Calculated properties

r2SCAN, from the optical spectrum predicts that Pt2InGa (Pmmn) (wavelength: 920, thickness: 10) has a Drude plasma frequency of 6.30 eV.

r²SCAN predicts that KY(TeO3)2(101) surface (Pnma) has a specific surface energy of 0.34 J m-2.

HSE06 predicts that MgGa10O16 (R3m) (temperature: 300) has a phonon thermal conductivity in the direction of highest conductivity at 300 K from HSE06 Boltzmann transport calculations of 13.13 W m⁻¹ K⁻¹, a directionally averaged lattice thermal conductivity κL of the isotopically pure crystal at 300 K from the HSE06 phonon BTE of 12.58 W m⁻¹ K⁻¹, a fraction of the scattering of heat-carrying phonons arising from four-phonon (4ph) processes in an HSE06 Boltzmann transport calculation at 300 K of 3.7 %, a κ-weighted median phonon MFP (HSE06, BTE, 300 K) of 93.9 nm, a phonon thermal conductivity along a at 300 K from the BTE with HSE06 force constants of 12.18 W m⁻¹ K⁻¹ and a HSE06-BTE κl ∥ b at 300 K of 12.18 W m⁻¹ K⁻¹.

Boltzmann equation in r2SCAN gives spinel HgCr2O4 (remark: without scattering by spins) a ratio of maximum to minimum directional lattice thermal conductivity at 300 K from the Boltzmann transport equation with the r2SCAN functional of 1.00, a smallest eigenvalue of the κL tensor at 300 K (r2SCAN-BTE) of 9.95 W m⁻¹ K⁻¹ and a mean phonon thermal conductivity at 300 K calculated with the r2SCAN functional of 9.95 W m⁻¹ K⁻¹.

When InSe (R3m) is measured, the thermal conductivity is 0.76 W/(m K) (along c, 295 K, time-domain thermoreflectance). r2SCAN+rVV10 gives InSe (P63mc) (temperature: 300) a lattice thermal conductivity κL in the c direction at 300 K from the phonon BTE with the r2SCAN functional of 1.08 W m⁻¹ K⁻¹.

optB86b-vdW predicts that ZrMo2O8 (C2/m) has a net magnetization of 0.00 Bohr magnetons per atom.

r²SCAN gives the (10-1) surface of CaCu4P2 (P21/c) a vacuum work function of 3.87 eV.

r²SCAN gives AuHg (P63/mmc) a B0 of 77 GPa.

HSE06+D3 gives K2Se2O7 (C2/c) a calculated band gap Eg of 5.55 eV.

r²SCAN gives NaCl-type PaN a theoretical density of 13.46 g/cm3, a formation energy with respect to competing phases of -160 meV atom⁻¹, a cohesive energy of the solid of 7.37 eV per atom and a density of states at the Fermi level of 0.55 per eV per atom.

HSE06 gives wolframite-type InNbO4 a Nv*K* (electrons, HSE06) of 2.3, a smallest principal electron effective mass (HSE06) of 1.03 mₑ, a HSE06 conduction-band effective mass in the heavy-mass direction of 1.73 mₑ, a min[E_CB2(k) − E_CB1(k)] for k near the CBM (HSE06) of 0.10 eV, an assured HSE06 conduction-band complexity factor of 2.1 and an assured electron density-of-states effective mass (HSE06) of 2.04 mₑ.

r2SCAN+rVV10 gives CdZn3S4 (I-42m) (temperature: 300) a largest principal value of the r2SCAN BTE lattice thermal conductivity tensor at 300 K of 14.25 W m⁻¹ K⁻¹, an average LTC at 300 K excluding isotope scattering, from r2SCAN Boltzmann transport calculations of 14.25 W m⁻¹ K⁻¹, a four-phonon (4ph) share of scattering among the phonons responsible for heat transport at 300 K from the Peierls–Boltzmann equation in r2SCAN of 19.7 %, a phonon mean-free-path at a normalised accumulated thermal conductivity of 0.5 at 300 K (Peierls–Boltzmann equation, r²SCAN) of 204.0 nm, a lattice thermal conductivity along the a axis at 300 K from the Boltzmann transport equation with r2SCAN of 14.25 W m⁻¹ K⁻¹ and a lattice thermal conductivity along the b axis at 300 K (BTE, r2SCAN) of 14.25 W m⁻¹ K⁻¹.

r2SCAN+rVV10 gives Cs2BiHgBr6 (Fm-3m) a theoretical density of 5.08 g/cm3, a formation energy with respect to competing phases of 75 meV atom⁻¹, a cohesive energy of the solid of 2.61 eV per atom and a density of states at the Fermi level of 0.20 per eV per atom.

Eliashberg theory (on r2SCAN's linear response, with PBEsol's spin-orbit correction) gives ZrTa3C4 (Cmmm) (spin-orbit: if heavy) a superconducting critical temperature Tc from the isotropic Eliashberg equations of 7.8 K, a superconducting transition temperature from anisotropic Eliashberg theory in r2SCAN, including any correction for spin-orbit coupling of 8.0 K, an electron-phonon interaction constant λ of 0.78, a r2SCAN logarithmically averaged phonon energy ħω_log, with the spin-orbit coupling correction if any of 22.2 meV, a r2SCAN electronic specific heat coefficient γ, including any spin-orbit correction of 9.49 mJ/(mol K²) and a defect-free London length λL of 40 nm.

r²SCAN predicts that Ba3Sr4O7(107) surface (Immm) has a specific surface energy of 0.47 J m-2.

r2SCAN+rVV10 gives SrZn2As2 (P-3m1) a ΔHf of -0.81 eV per atom.